DFT results

With DFT-r2SCAN, we obtain for the lithium silver lead iodide LiAgPb2I6 (space group R3) a V/N of 38.2 Å³/atom.
Calculations on Ti3Si2 (space group P4/mbm) with DFT (LDA) yield a V/N of 14.5 Å³/atom.
With HISS, we obtain for the cadmium manganese selenide Cd2MnSe3 (space group P6_3mc) (remark: not the ground state) a V/N of 27.8 Å³/atom.
With PBEsol+SOC, we obtain for rock salt CaPo a V/N of 33.8 Å³/atom.
Calculations on the gallium chloride GaCl (space group Cmcm) (+0.8% uniaxial strain along [001]) with optB88-vdW yield a V/N of 25.7 Å³/atom.
Calculations on LaPt2Zn2 (space group P4/mmm) with MACE-MPA-0 (machine-learned potential) yield a V/N of 19.9 Å³/atom.
Calculations on the barium lanthanum telluride BaLaTe2 (space group R-3m) (+1% biaxial strain in the (0001) plane) with DFT-HSE06 yield a V/N of 38.1 Å³/atom.
With DFT-PBEsol, we obtain for the hafnium titanium tantalum nitride HfTiTaN3 (space group I4mm) a V/N of 10.5 Å³/atom.
With DFT-r2SCAN, we obtain for hcp Ti (-2% uniaxial strain along [0001]) a V/N of 17.2 Å³/atom. Experimentally, unstrained Ti (P63/mmc) has a volume of 17.66 Å³/atom (diffraction).
With PET-OMAD-S (machine-learned potential), we obtain for the Mg-Zr-Ir-In compound MgZrIrIn (space group F-43m) a V/N of 17.7 Å³/atom.
Calculations on CdZn2In2O6 (space group R3m) (at 10 GPa) with DFT-PBEsol yield a V/N of 12.6 Å³/atom.
Calculations on the Ru-Zn compound RuZn2 (space group P4/mmm) with rSCAN yield a V/N of 17.0 Å³/atom.